First-principles data

Within r2SCAN meta-GGA, KTcF6 (space group #225) is found to have a site-projected magnetic moment of Tc of 1.10 Bohr magnetons and a site-projected magnetic moment of F of 0.05 Bohr magnetons.
Within r2SCAN meta-GGA, Pd2ZnAl6 (space group #12) is found to have an average volume of palladium atoms by Bader partitioning of 23.4 Å³, an average volume of zinc atoms by Bader partitioning of 15.8 Å³ and an average volume of aluminum atoms by Bader partitioning of 12.1 Å³.
Within r2SCAN meta-GGA, SrPd2GaAl (space group P4/nmm) is found to have a shear elastic modulus of 23.3 GPa, a modulus of elasticity of 64.1 GPa, a Poisson's ratio of 0.38, a density of 6.59 g/cm³, a bulk modulus −V(∂P/∂V) of 85.9 GPa and a universal anisotropic index of 1.1.
LaPd2Al2 (space group I4/mmm) was studied in r2SCAN meta-GGA, where its n(La 5d) per atom summed over filled states equals 2.0, its centroid of the occupied La 5d PDOS (EF = 0) equals -2.21 eV, its n(La 4f) per atom summed over filled states equals 0.1, its centroid of the occupied La 4f PDOS (EF = 0) equals -1.94 eV, its n(Pd 4d) per atom summed over filled states equals 9.3 and its centroid of the occupied Pd 4d PDOS (EF = 0) equals -3.57 eV.
Within r2SCAN meta-GGA, Fe6AlSn (space group P4/mmm) is found to have an abs(m_spin) on Fe (SOC) of 2.71 Bohr magnetons and a total spin magnetic moment with spin-orbit coupling of 15.37 μB per formula unit.
YAgSiS4 (space group P21/m) was studied in HSE06 hybrid DFT, where its theoretical minimum direct energy gap equals 2.88 eV and its theoretical Eg (with SOC) equals 2.87 eV. In experiments on YAgSiS4 (P21/c), the band gap is 3.18 eV.
CuNiMnSe3 (space group P21/m) was studied in r²SCAN+rVV10, where its ΔHf equals -0.4 eV per atom.
Ba2PdP2 (space group #12) was studied in r²SCAN+rVV10, where its shear elastic modulus equals 29.5 GPa, its modulus of elasticity equals 75.8 GPa, its Poisson's ratio equals 0.28, its density equals 5.56 g/cm³, its bulk modulus −V(∂P/∂V) equals 58.1 GPa and its universal anisotropic index equals 0.26.
Within r2SCAN meta-GGA, Fe4RhPt (space group #65) is found to have a volume per atom of 13 Å³ per atom.
CHN5O3 (space group #9) was studied in r²SCAN+rVV10, where its m*_DOS (electrons) equals 17 m_0, its CB effective density of states at 300 K equals 1.7e+21 cm^-3, its energy separation between the two lowest conduction bands equals 0.00 eV, its hole eff. mass equals 6.5 m_0, its hole density-of-states effective mass equals 12 m_0 and its Nv at 300 K equals 9.8e+20 cm^-3.
Li4BeF6 (space group #9) was studied in r2SCAN meta-GGA, where its effective mass of electrons in the [10−1] direction equals 0.77 m_0, its b-axis electron effective mass equals 0.79 m_0 and its effective mass of electrons in the [101] direction equals 0.80 m_0.
Within r2SCAN meta-GGA, antiperovskite Mg3SbN is found to have an electron effective mass m* of 0.24 m_0.
Mo3MnB3 (space group Cmcm) was studied in r2SCAN meta-GGA, where its partial DOS of Mo 4d states at EF per eV and Mo atom equals 0.59, its partial DOS of Mn 3d states at EF per eV and Mn atom equals 0.75 and its partial DOS of B 2p states at EF per eV and B atom equals 0.078.
Ti3Si (space group #82) was studied in r2SCAN meta-GGA, where its shortest Ti–Si bond length equals 2.56 angstrom.
Within r2SCAN meta-GGA, MgIr2Al (space group P4/mmm) is found to have a reflectance at a wavelength of 450 nm of 46 %, a reflectance at a wavelength of 550 nm of 45 %, a reflectance at a wavelength of 633 nm of 41 % and a reflectance at a wavelength of 650 nm of 40 %.
Within r²SCAN+rVV10, Rb3Y2ZrS6 (space group #12) is found to have a spectral width of the hyperbolic regime of 0.34 eV and a mean ε2 over 800–2500 nm (interband only, no Drude term) of 0.15.
Within r²SCAN + SOC, C12H15N5O5 (space group #2) is found to have a r²SCAN energy gap with spin-orbit interaction of 1.96 eV.
C30H24CdN4O8 (space group #2) was studied in r²SCAN+rVV10, where its convex hull distance ΔE_hull equals 167 meV atom⁻¹, its cohesive energy equals 5.22 eV per atom and its density equals 1.73 g/cm³.
Within r2SCAN meta-GGA, MnGa4Al (space group #140) is found to have a n(Al 3p) per atom summed over filled states of 2.1 and a centroid of the occupied Al 3p PDOS (EF = 0) of -4.27 eV.
Within r2SCAN meta-GGA, Zr3Pd4Bi4 (space group I-42m) is found to have a shortest Zr–Pd bond length of 2.71 angstrom and a shortest Pd–Bi bond length of 2.77 angstrom.
La5Si3 (space group #193) was studied in r2SCAN meta-GGA, where its Curie point temperature equals 155 K, its magnetic transition temperature (MFA) equals 272 K, its Curie–Weiss temperature equals 256 K and its magnon energy bandwidth equals 688 meV.
V2RhPt5 (space group #38) was studied in r2SCAN meta-GGA, where its theoretical energy gap equals 0.0 eV.
Within r²SCAN+rVV10, KZnSb (space group #187) is found to have a convex hull distance ΔE_hull of 13 meV atom⁻¹, a cohesive energy of 2.29 eV per atom, a density of 4.07 g/cm³ and a spin-orbit-corrected formation energy per atom of -0.486 eV per atom.
Within r2SCAN meta-GGA, MgIr2In2 (space group #71) is found to have a spectral width of the hyperbolic regime of 0.00 eV and a mean ε2 over 800–2500 nm (interband only, no Drude term) of 25.